DFT results

PET-MAD-S 1.6 (machine-learned potential) predicts that VMoS4 in No. 59 (remark: doubtful: it includes the strain energy of another functional's geometry) has a formation energy of -1.01 eV per atom.
DFT-PBEsol predicts that ZrHfSrBaO6 in No. 129 has a formation energy of -3.42 eV per atom.
DFT-PBEsol gives SnCdMgGeO6 in No. 146 a formation energy of -1.83 eV per atom.
PW91 gives defect chalcopyrite CdAl2S4 in I-4 (remark: doubtful: it includes the strain energy of another functional's geometry) a formation energy of -1.02 eV per atom.
DFT-r2SCAN predicts that Hf2InN3 in Immm (remark: doubtful: it includes the strain energy of another functional's geometry) has a formation energy of -1.12 eV per atom.
PET-OMAD-S (machine-learned potential) gives HfTi2N3 in P-3m1 a formation energy of -1.93 eV per atom.
MACE-MPA-0 (machine-learned potential) gives Al3ScO6 in No. 8 a formation energy of -3.19 eV per atom.
Experimentally, GaAs (F-43m) has a formation enthalpy of -17 kcal/mol (298 K). PBE+D3(BJ) gives zinc blende GaAs in No. 216 (remark: doubtful: it includes the strain energy of another functional's geometry) a formation energy of -0.31 eV per atom.
Experimentally, TaS2 (P63/mmc) has a formation enthalpy of -354 kJ/mol (powder, Kubaschewski's thermochemical tables). r2SCAN+D3(BJ)-ATM gives 2H-TaS2 a formation energy of -1.28 eV per atom.
PBEsol+D3 gives spinel In2CdS4 a formation energy of -0.74 eV per atom.
DFT (LDA) predicts that Na4SeS5 in No. 8 has a formation energy of -0.78 eV per atom.
DFT-PBEsol predicts that Al6PSb2As3 in No. 6 has a formation energy of -0.31 eV per atom.
DFT (LDA) gives H4CdZnO4 in P2/m (remark: doubtful: it includes the strain energy of another functional's geometry) a formation energy of -1.30 eV per atom.
SevenNet-0 (machine-learned potential) predicts that TiSSe in No. 156 (remark: doubtful: it includes the strain energy of another functional's geometry) has a formation energy of -1.20 eV per atom.
MACE-MPA-0 (machine-learned potential) gives ZrTi3O8 in Cmmm a formation energy of -3.23 eV per atom.
Experimentally, In2S3 (I41/amd) has a formation enthalpy of -355.8 kJ/mol (298 K). DFT-PBE predicts that In2S3 in Imm2 has a formation energy of -0.53 eV per atom.
WC predicts that NiPt2Pd3Si2Ge in No. 6 (remark: doubtful: it includes the strain energy of another functional's geometry) has a formation energy of -0.63 eV per atom.
DFT-PBEsol gives HfZr3O8 in I-42m (remark: doubtful: it includes the strain energy of another functional's geometry) a formation energy of -3.52 eV per atom.
MACE-MPA-0 (machine-learned potential) gives GaAlIn2O6 in No. 146 a formation energy of -2.09 eV per atom.
DFT-PBE gives Re2YSiC in No. 63 a formation energy of -0.48 eV per atom.
PBE+D3(BJ) predicts that HfPt3Se8 in P2/m has a formation energy of -0.57 eV per atom.
rev-vdW-DF2 gives a sheet of SnTiHf4S12 in No. 2 (layer number N = 1) a formation energy of -1.37 eV per atom.
MACE-MPA-0 (machine-learned potential) gives In3Ag2 in No. 164 a formation energy of 0.00 eV per atom.
PET-OMat-S (machine-learned potential) predicts that a sheet of BN in P-6m2 (1 layer) (remark: doubtful: it includes the strain energy of another functional's geometry) has a formation energy of -1.33 eV per atom.